crystal	symmetry	method	result	measured
PaIr₃B₂	P6/mmm	DFT (r2SCAN)	K0 286 GPa	-
NiMnTi₂O₆	R3	r²SCAN+U	K0 188 GPa	-
Sb₂F₅	C2	r²SCAN+rVV10	computed smallest direct band-gap energy Eg,dir 0.99 eV	-
ordered In₀.₅Ga₂.₅N₂	R3m	DFT (r2SCAN)	mean atomic volume 13.5 Å3/atom	-
Cr₄InGaC₂	P-6m2	DFT (r2SCAN)	K0 119 GPa	-
LaNi₂Au₃Sb₄	Amm2	r²SCAN+rVV10	total magnetic moment per atom 0.00 μB per atom	-
BaLu₂S₄	Pnma	DFT (r2SCAN)	theoretical density 5.93 g/cc; energy above the lowest-energy combination of other phases -76 meV per atom; cohesion energy 5.65 eV per atom	density 5.99 g/cm³ (CaFe2O4 type, X-ray density)
CrTiF₈	I4/mcm	r²SCAN+U+rVV10	computed band gap Eg 1.10 eV	-
BiNbO₄ (bismuth orthoniobate)	Cmc2₁	SCAN	mean atomic volume 18.1 Å3/atom	BiNbO4 (P-1): volume 13.55 Å³/atom (diffraction)
Ti₃TcO₈	C222	DFT (r2SCAN)	mean atomic volume 11.6 Å3/atom	-
V₃As₂O₉	P2₁	r²SCAN+U	ΔEf -2.04 eV per atom	-
Ti₂VSiP₅	P3m1	r²SCAN+rVV10	maximum atomic magnetic moment μ_max 1.42 μ_B; magnetic polarization J 0.00 T; magnitude of the spin polarization at the Fermi level 0.00 %; energy of the lowest non-ferromagnetic order relative to the ferromagnetic state -93 meV per magnetic atom	-